Simulation summary

A-site-ordered perovskite CaCu₃Mn₄O₁₂
functional: DFT-r2SCAN
mean atomic volume: 9.3 A^3/atom
expt.: volume 9.49 Å³/atom (diffraction)

CaPt₂O₄ in P4₂/mmc
functional: DFT-PBEsol
mean atomic volume: 13.0 A^3/atom

Ca₂AuSb in Fm3̄m
functional: DFT-r2SCAN
mean atomic volume: 26.3 A^3/atom

LiCa₇ in Im3̄m
functional: DFT-r2SCAN
mean atomic volume: 41.2 A^3/atom

Au₂O₃ in Fdd2
functional: r²SCAN+rVV10
mean atomic volume: 13.0 A^3/atom
expt.: volume 12.95 Å³/atom (diffraction)

Li₄CoFe₂O₇ in C2
functional: r²SCAN+U
mean atomic volume: 10.8 A^3/atom

Cs₄SrV₂O₈ in C2
functional: DFT-PBE
mean atomic volume: 22.1 A^3/atom

Na₃CuFe₂O₆ in P3̄m1
functional: r²SCAN+U
mean atomic volume: 10.4 A^3/atom

Y₃Mn₃In₂Ga in P6̄2m
functional: DFT-r2SCAN
mean atomic volume: 22.6 A^3/atom

NaBeF₃ in P2₁3
functional: DFT-r2SCAN
mean atomic volume: 12.6 A^3/atom

GePH₂ in C2
functional: DFT-r2SCAN
mean atomic volume: 18.6 A^3/atom

(C₄H₈Se₂)(C₂I₂) in C2/m
functional: r²SCAN+D4
mean atomic volume: 16.0 A^3/atom

LaNi3O4 in Pm-3n
functional: DFT-PBE
mean atomic volume: 11.4 A^3/atom

CdMo₆S₈ in P1̄
functional: DFT-r2SCAN
mean atomic volume: 19.9 A^3/atom

CaNi₅ in P6/mmm
functional: DFT-r2SCAN
mean atomic volume: 13.4 A^3/atom

BaO₂ in P6₃/mmc
functional: DFT-r2SCAN
mean atomic volume: 19.8 A^3/atom
expt.: BaO2 (I4/mmm): volume 16.52 Å³/atom (diffraction)

Ni₂Mn₂O₅(OH)₃ in P1
functional: r²SCAN+rVV10
mean atomic volume: 7.7 A^3/atom

Ca₂Hf₃Ta₂O₁₃ in P1
functional: DFT-r2SCAN
mean atomic volume: 11.8 A^3/atom

CsLuF₄ in P4/mbm
functional: r²SCAN+rVV10
mean atomic volume: 19.2 A^3/atom

SrP₂N₄ in Cm
functional: DFT-r2SCAN
mean atomic volume: 12.3 A^3/atom

RbNb₃O₂N₄ in C2/m
functional: r²SCAN+rVV10
mean atomic volume: 15.2 A^3/atom

Fe₂PdBr₈ in C2/m
functional: r²SCAN+U+rVV10
mean atomic volume: 30.7 A^3/atom

Co2As2O5 in C2
functional: r²SCAN+U
mean atomic volume: 15.8 A^3/atom

Al₂(HPO₄)(H₂PO₄)(PO₄) in P1
functional: DFT-r2SCAN
mean atomic volume: 13.2 A^3/atom

PbMnF6 in R-3
functional: r²SCAN+U
mean atomic volume: 15.4 A^3/atom

BiTeI in P3m1
functional: DFT-r2SCAN
mean atomic volume: 40.6 A^3/atom

LiPt₃O₄ in Pm3̄n
functional: DFT-PBE
mean atomic volume: 11.7 A^3/atom

CsCl-type MgTl
functional: DFT-r2SCAN
mean atomic volume: 23.9 A^3/atom
expt.: volume 23.88 Å³/atom (diffraction)

Bi₂Zr₅S₁₃ in R3̄m
functional: r²SCAN+rVV10
mean atomic volume: 23.7 A^3/atom

LaAuSn in P6̄m2, non-spin-polarized
functional: DFT-r2SCAN
mean atomic volume: 26.7 A^3/atom

Na2CdO2 in P42/nmc
functional: DFT-r2SCAN
mean atomic volume: 15.0 A^3/atom

La₃NS₃ in Pnma
functional: DFT-r2SCAN
mean atomic volume: 24.3 A^3/atom